compound  symmetry  system  theory  calculated smallest direct gap [eV]  experiment
CdSe  -  film, in (110) orientation,, thickness ~9 Å, S replacing the outermost Se atoms  DFT-PBEsol  1.368  -
(100)-oriented Ge2Si3 surface  No. 12  slab thickness 17.1 Å, H-passivated  HSE06@PBE  1.478  -
MgSiN2  No. 166  -  HSE06@PBE  6.729  MgSiN2 (Pna21): smallest direct gap = 6.35 eV (film, optical transmittance)
(100)-oriented Cd4MgS4Te surface  No. 119  8.6-Å-thick slab  DFT-HSE06  1.953  -
(010)-oriented SnGeTe2 surface  No. 8  6.4-Å-thick slab  DFT-r2SCAN  0.948  -
(010)-oriented Ca4PAsI2 surface  No. 12  6.5-Å-thick slab  HSE06@PBE  1.383  -
(100)-oriented cotunnite-type CaH2 surface  -  5.9-Å-thick slab  HSE06@PBE  4.424  -
HgZn3S4  Cm  (010) surface, 3.9 Å film  LAK  2.997  -
(100)-oriented wurtzite-derived MgGeN2 surface  -  11.1-Å-thick slab  HSE06@PBE  2.545  MgGeN2 (Pna21): band gap = 4.28 eV (film, optical transmittance)
SnSb2Te4  No. 166  ultrathin sheet, layer count 1  DFT-r2SCAN  0.793  -
Mo2Ta2O11  No. 166  ultrathin sheet, 2L  DFT-PBE  2.617  -
SnGeSSe  No. 11  ultrathin sheet, layer count 1  PBE0@PBE  2.266  -